Calculations on SrAu2ZnGa [I-4m2] with HSE06 hybrid DFT yield a density of states within about 0.2 eV of the Fermi level of 0.408 states/eV per atom.
With HSE06+BSE, we obtain for Hf$_{2}$SiGeO$_{8}$ [I-4m2, tetragonal] a refractive index at 589 nm with excitons of 2.014.
Calculations on V$_{2}$AlC MAX phase (under uniaxial strain of -3% in the [11-20] direction) with optB88-vdW yield a volume of 11.8 Å³/atom.
Calculations on D022 VNi$_{3}$ (+1.5% (001) biaxial strain) with GGA-PBEsol yield a volume of 10.9 Å³/atom. Experiment gives unstrained VNi3 (I4/mmm) a volume of 11.14 Å³/atom (diffraction).
Calculations on Rh$_{2}$InSn$_{3}$ [Fmm2, orthorhombic] with r2SCAN meta-GGA yield an energy of formation of -0.38 eV/atom.
With DFT-LDA, we obtain for wurtzite InSb a volume of 33.1 Å³/atom. Experiment gives InSb (F-43m) a volume of 34.12 Å³/atom (diffraction).
Calculations on In4P3Bi [Amm2] (on the lattice of In4As3Bi) with PET-MAD-S 1.6 (machine-learned potential) yield a lowest optical phonon at the zone centre (negative if imaginary) of 37.94 cm⁻¹.
With Stillinger-Weber (force field), we obtain for CdHg$_{4}$Se$_{3}$Te$_{2}$ [Imm2, orthorhombic] ((001) biaxial strain, ε$_{∥}$ = +1.6%, ε$_{⊥}$ = 0) (remark: without LO-TO splitting) a top optical phonon of 225 cm-1.
With GW (G0W0 from HSE06), we obtain for elpasolite Cs$_{2}$KCuF$_{6}$ ((111) biaxial strain, ε$_{∥}$ = -2.4%, ε$_{⊥}$ = 0) a calculated band gap of 6.61 eV.
Calculations on Ba$_{3}$MgO [Pm-3m, cubic] with SevenNet-l3i5 (machine-learned potential) yield an energy of formation of -1.05 eV/atom.
With HSE06 hybrid DFT, we obtain for TiNbRu$_{2}$ [P4/mmm, tetragonal] (shear strain of +2.4% between the [100] and [001] directions) a density of states within about 0.2 eV of the Fermi level of 0.534 states/eV per atom, a mean Fermi velocity of 4.825 10⁵ m/s, an energy relative to the unstrained cell of 2.717 meV/atom and a shear stress of 2.426 GPa.
Calculations on NiCuTe [F-43m, cubic] with r2SCAN meta-GGA yield a volume of 16.5 Å³/atom.
With MS2, we obtain for Ti$_{2}$MoAl [P4/mmm, tetragonal] a density of states within about 0.2 eV of the Fermi level of 0.639 states/eV per atom and a mean Fermi velocity of 3.641 10⁵ m/s.
Calculations on Sb$_{2}$S$_{2}$Se [R-3m, rhombohedral] with r²SCAN+D3(BJ) yield a volume of 25.2 Å³/atom.
Calculations on CoAuBi$_{3}$ [P2$_{1}$/m, monoclinic] ((001) biaxial strain, ε$_{∥}$ = +2%, ε$_{⊥}$ = 0) with PET-OMat-S (machine-learned potential) (remark: without LO-TO splitting) yield a top optical phonon of 192 cm-1.
Calculations on VHfCN [P4/nmm, tetragonal] with GGA-PBEsol (remark: without LO-TO splitting) yield a top optical phonon of 740 cm-1.
With GGA-PBEsol, we obtain for CaPdGa$_{2}$Sn [I4mm, tetragonal] a volume of 20.8 Å³/atom.
Calculations on Tl$_{3}$TeI [C2/m, monoclinic] with PBEsol0 yield a calculated smallest direct gap of 1.793 eV.
Calculations on SrAg2SeTe [P3m1] with r2SCAN meta-GGA yield a volume of 27.2 Å³/atom.
With r2SCAN meta-GGA, we obtain for RaP$_{2}$O$_{6}$ [P-31m, trigonal] (remark: without LO-TO splitting) a top optical phonon of 911 cm-1.
With HSE06 hybrid DFT, we obtain for Rb2SrCd2S4 [C2/m] (-1% biaxial strain in the (001) plane) a calculated band gap of 2.82 eV.
Calculations on Ba$_{3}$Ti$_{2}$O$_{7}$ [I4/mmm, tetragonal] with DD-r²SCANH yield a calculated band gap of 3.82 eV.
Calculations on Sc$_{6}$Sn$_{2}$N [Fm-3m, cubic] with LAK yield a volume of 20.8 Å³/atom.
With r2SCAN meta-GGA, we obtain for AgHg2InSe3S [Cm] a density of 6.652 g/cm³, a mean distance to the nearest neighbour of 2.564 Å, a lattice constant a of 8.635 Å, a lattice constant b of 8.614 Å, a lattice constant c of 7.356 Å and a β of the conventional cell of 125.4 °.